formula & symmetry & system & method & result & experiment \\
\hline
Ru & Fm-3m & V substituting for Ru, 1 in 27 & DFT (PBEsol) & lattice constant a 3.765 Å; mean distance between the dopant and its 12 nearest neighbours 2.654 Å; ΔV$_{atom}$/V$_{atom}$ -0.078 % & - \\
ordered Hf$_{0.5}$Zr$_{0.5}$O$_2$ & Pc, no. 7 & - & DFT (PBE) & lattice constant a 5.175 Å; b lattice parameter 5.227 Å; unit-cell parameter c 5.365 Å; mass density 7.747 g/cm³; average nearest-neighbor distance 2.090 Å; conventional unit-cell parameter β 99.66 degrees & - \\
ordered MoS$_{1.5}$Te$_{0.5}$ & - & 2D slab & DFT (PBEsol) & lattice constant a 3.228 Å; b lattice parameter 5.550 Å; average nearest-neighbor distance 2.439 Å; geometric thickness (center to center of the outermost atoms) 3.497 Å; avg. distance from Te to its 3 NNs 2.707 Å & - \\
SrSbSe$_2$F & P4/nmm, no. 129 & - & r2SCAN+D3(BJ) & lattice constant a 4.077 Å; unit-cell parameter c 14.30 Å; mass density 5.397 g/cm³; average nearest-neighbor distance 2.587 Å; average spacing between adjacent layers 14.30 Å & a = 4.193, c = 14.214 Å (powder diffraction) \\